DFT results

crystal & space group & case & expt. & theory & remark & highest-frequency Γ mode without LO–TO splitting [1/cm] \\
\hline
ordered Hf$_{0.5}$Ti$_{0.5}$Te$_2$ & No. 10 & at 1.5 GPa & - & rVV10 & without LO-TO splitting & 235 \\
CdHgZn2Se4 & P3m1 & at 6 GPa & - & PET-OMat-S (machine-learned potential) & without LO-TO splitting & 246 \\
NiAu2In & P4/mmm & - & - & DFT-PBEsol & without LO-TO splitting & 181 \\
Ti3Nb3Al2C4 & P-3m1 & - & - & DFT-PBEsol & without LO-TO splitting & 661 \\
ordered Mg$_{0.5}$Cd$_{0.5}$Se & No. 160 & - & - & MACE-MPA-0 (machine-learned potential) & without LO-TO splitting & 266 \\
ordered Mg$_{0.5}$Zn$_{1.5}$Ag & No. 191 & - & - & DFT (r2SCAN) & without LO-TO splitting & 264 \\
Bi$_2$CrInO$_6$ & No. 146 & - & - & hybrid DFT (HSE06) & without LO-TO splitting & 680 \\
L12 MnNi$_3$ & No. 221 & -1% strain applied along the [001] axis & - & DFT-PBEsol & without LO-TO splitting & 304 \\
La$_2$PtAl$_3$ & No. 166 & at 2 GPa & - & DFT (r2SCAN) & without LO-TO splitting & 322 \\
Pd$_5$Hg & No. 65 & with the lattice vectors of Pd$_5$Zn & - & PET-OMat-S (machine-learned potential) & without LO-TO splitting & 222 \\
HfRu2TiO8 & Cmm2 & - & - & PET-OMAD-S (machine-learned potential) & without LO-TO splitting & 724 \\
CdWS4 & I41/a & - & - & MACE-MPA-0 (machine-learned potential) & without LO-TO splitting & 457 \\
Ca2H2BrI & P4mm & on the lattice of Sr2H2BrI & - & DFT (r2SCAN) & without LO-TO splitting & 927 \\
Rb$_2$AuI & No. 160 & - & - & DFT-PBEsol & without LO-TO splitting & 89 \\
K$_4$SnGeSe$_2$Te$_2$ & No. 6 & - & - & DFT-PBEsol & without LO-TO splitting & 247 \\
SnGeSi$_4$ & No. 119 & - & - & DFT-PBEsol & without LO-TO splitting & 463 \\
Hg$_2$SnSiAs$_4$ & No. 82 & - & - & DFT-PBEsol & without LO-TO splitting & 357 \\
Hf3Ni6Zn2Ga & Immm & - & - & DFT (r2SCAN) & without LO-TO splitting & 211 \\
Ag$_2$CuSbTe$_4$ & No. 121 & - & - & DFT (r2SCAN) & without LO-TO splitting & 170 \\
Li$_2$O & No. 225 & (110) in-plane biaxial strain of +1.6% & unstrained Li2O (antifluorite, Fm-3m): highest zone-centre phonon 520 cm⁻¹ (powder, Raman spectroscopy) & DFT (r2SCAN) & without LO-TO splitting & 540 \\
Zr$_2$TiPt & No. 123 & - & - & DFT-PBEsol & without LO-TO splitting & 244 \\
Cs2PdH4 & P42/mnm & - & - & DFT (r2SCAN) & without LO-TO splitting & 1867 \\
Cu$_2$Te$_2$S & No. 12 & (001) in-plane biaxial strain of -1.5% & - & DFT-PBEsol & without LO-TO splitting & 316 \\
KHTe & No. 11 & - & - & DFT-PBEsol & without LO-TO splitting & 1975 \\